We ran PBE+D3(BJ) on Ge_As in trigonal RhAsI (#156) (1 in 9) and found that its lattice parameter a is 3.784 Å, its c is 5.325 Å, its avg. dopant–NN distance (3 neighbors) is 2.434 Å and its change in cell volume per atom is 0.299 %. When cubic PtCdGa (#216) is calculated with DFT-r2SCAN, the DOS near EF (about ±0.4 eV) is 0.392 states/eV per atom. When trigonal CdHgTe2 (#156) is calculated with DFT-PBE, the volume per atom is 36.3 Å^3/atom. When Zn_Cu (site 3 of 3) in trigonal AuCuSn2 (#156) (1 in 9) is calculated with MACE-MPA-0 (machine-learned potential), the substitutional energy is 0.03 eV. When a neutral Na vacancy in rock-salt NaF (Fm-3m) (32-atom cell) is calculated with DFT-PBEsol, the net μ_spin per cell is 1 Bohr magnetons and the largest single-site spin moment (m_max) is 0.084 Bohr magnetons. We ran DFT-PBEsol on SiGe5N8 (Pm) and found that its lattice parameter a is 7.968 Å, its b is 3.052 Å and its c is 7.983 Å. When the (110) surface of Sc3InN4 (P4/mmm) (9.1 Å film) is calculated with r²SCAN+D3(BJ)-ATM, the electron affinity (EA) is 2.60 eV. When tetragonal Na2SnBi5 (#139) is calculated with DFT-r2SCAN (remark: doubtful: the cell and its end members may not have kept one structure), the E_mix (ref. NaSn3 and NaBi3, both Pm-3m) is 2.237 meV per atom. We ran revPBE+D3(BJ) on a freestanding sheet of monoclinic Mg2SnBr6 (#12) (1 layer) and found that its ionization energy is 6.25 eV. When rhombohedral Na2PNbS6 (#146) is calculated with DFT-PBE, the density is 2.316 g cm⁻³, the average nearest-neighbour interatomic distance is 2.242 Å, the lattice parameter a is 6.625 Å, the c is 20.50 Å and the mean separation ⟨d⟩ between sodium and its 3 closest neighbors is 2.773 Å. We ran rVV10 on Sb substituting for S (next to 3 W) in WMoS4 (P-6m2) (1 in 16) and found that its computed largest gap near EF is 0.656 eV and its computed energy of the lowest unoccupied state relative to the highest occupied state is 0.000 eV. Experiment gives undoped WMoS4 (alloy, P63/mmc) a band gap of 1.4 eV (photoluminescence at ambient conditions). When monoclinic HfZr3Ge2Si6 (#5) is calculated with DFT-r2SCAN (remark: doubtful: it includes the strain energy of another functional's geometry), the E_mix (ref. Hf2GeSi3 and Zr2GeSi3, both C2) is 0.454 meV per atom. When NaCl-type BaS is calculated with PBEsol+D3, the polycrystalline longitudinal sound velocity is 4.296 km s⁻¹, the aggregate shear-wave velocity VS is 2.429 km s⁻¹ and the Debye temperature derived from elastic moduli is 254.8 K. We ran DFT-PBEsol on Ag substituting for Fe in MoSi2-type FeAl2 (I4/mmm) (20% Ag) (remark: doubtful: the moment doesn't fit the electron count, so bands are partly filled on this k-mesh) and found that its net μ_spin per cell is 1.106 Bohr magnetons and its largest single-site spin moment (m_max) is 0.350 Bohr magnetons. We ran DFT-r2SCAN on a freestanding sheet of monoclinic HfS3 (#11) (2 layers) and found that its computed Eg is 1.45 eV. In the lab, bulk HfS3 (ZrSe3 type, P21/m) shows an optical gap of 2.8 eV (optical absorption). We ran DFT-PBEsol on the (100) surface of monoclinic Co4Pd3 (#12) (15.6 Å film) and found that its DOS near EF (about ±0.2 eV) is 1.022 states/eV per atom, its spin polarization P close to the Fermi level is -70.26 % and its largest single-site spin moment (m_max) is 1.937 Bohr magnetons.